Calculated properties

ordered Cu2HfSe2.5S0.5 (Pm, monoclinic) | PET-OMat-S (machine-learned potential) | formation energy -0.7 eV per atom
CoNi3 (P4/nmm, tetragonal) | r2SCAN meta-GGA | bulk modulus 218 GPa
hexagonal vanadium disilicide, uniaxial strain ∥ [0001]: +2%, transverse dimensions constant | DFT-LDA | density of states within about 0.2 eV of the Fermi level 0.620 states/eV per atom
potassium metaarsenate (Immm, orthorhombic) | mBEEF | mean electron effective mass 0.60 electron masses
Sr2CuF6 (Cmce, orthorhombic), uniaxial strain ∥ [100]: +1%, transverse dimensions constant | r2SCAN meta-GGA | net magnetic moment 0.1 μB per atom
PdAuCu3In (P3m1, trigonal) | DFT (PBEsol) | density of states within about 0.2 eV of the Fermi level 0.335 states/eV per atom
ScGaNb2O8 (P-1, triclinic), +4.5% (010) biaxial strain | r2SCAN meta-GGA | theoretical smallest direct gap 3.242 eV
MnZn2WO6 (P1, triclinic), UUD spin structure | BLYP | theoretical band gap 1.1 eV
MgLaNi2P2 (P-3m1) | SevenNet-l3i5 (machine-learned potential) (remark: without LO-TO splitting) | highest zone-center phonon frequency 306 cm⁻¹
C5FeO5 (C2/c, monoclinic), external pressure of 4 GPa | r2SCAN+rVV10 | volume 12 Å³ per atom [experiment: C5FeO5 (C2/c) at ambient pressure: volume = 16.01 Å³/atom (diffraction)]
Mn2HgS2Te (Imm2, orthorhombic) | HLE16 (remark: not the ground state) | net magnetic moment 1.7 μB per atom
MgGeBi2 (P4/mmm, tetragonal), using the MgSnBi2 cell parameters | HSE06 hybrid DFT | theoretical band gap 0.0 eV
nickel, +0.5% (110) biaxial strain | PBEsol+SOC | net magnetic moment 0.6 μB per atom [experiment: unstrained Ni (Fm-3m): saturation moment per atom = 0.62 μB (0 K)]
carbon diselenide (Pnma, orthorhombic), external pressure of 8 GPa | CHGNet 0.3.0+D3(BJ) (machine-learned potential) (remark: doubtful: it relaxed to a cell whose proportions differ from the given one's by over 8%) | volume 18 Å³ per atom
ordered CsK0.5Rb0.5Se3 (Cm, monoclinic) | DFT (PBEsol) | transverse speed of sound in a polycrystal 1.400 km/s | elastic Debye temperature 144.1 K
Pb (I4/mmm) | r2SCAN meta-GGA | volume 31 Å³ per atom [experiment: Pb (Fm-3m): volume = 30.32 Å³/atom (diffraction)]
ordered AgZnAl0.5Ga0.5Se3 (P1, triclinic), under uniaxial strain of -1.5% in the [010] direction | HSE06 hybrid DFT | theoretical band gap 1.3 eV
ordered In0.8Ga0.2N (I-4, tetragonal), +2.4% (001) biaxial strain | r2SCAN meta-GGA | volume 15 Å³ per atom
titanium ditelluride (P6_3/mmc, hexagonal) | HSE06+D3(BJ) | density of states within about 0.2 eV of the Fermi level 0.123 states/eV per atom
V3Co2 (C2/c, monoclinic) | optPBE-vdW (remark: doubtful: it includes the strain energy of another functional's geometry) | formation energy 0.0 eV per atom
strontium lanthanum gallate (I4mm, tetragonal) | DFT (PBEsol) | static dielectric constant 31 [experiment: SrLaGaO4 (tetragonal): static permittivity = 22 (microwave frequencies)]
Ni3Au2Zn3 (P-4m2) | LDA+SOC | density of states within about 0.2 eV of the Fermi level 0.423 states/eV per atom
L10 PtMn, under uniaxial strain of +1.5% in the [100] direction | HSE06 hybrid DFT (remark: doubtful: the run may have ended in a false, metastable or unconverged electronic or spin state) | density of states within about 0.4 eV of the Fermi level 0.233 states/eV per atom | largest spin moment on one atom 4.417 μB [experiment: unstrained PtMn (P4/mmm): ordered moment = 4.3 μB (for Mn, neutron diffraction)]
C15 UMn2 | DFT (PBEsol) (remark: doubtful) | volume 14 Å³ per atom [experiment: volume = 15.36 Å³/atom (diffraction)]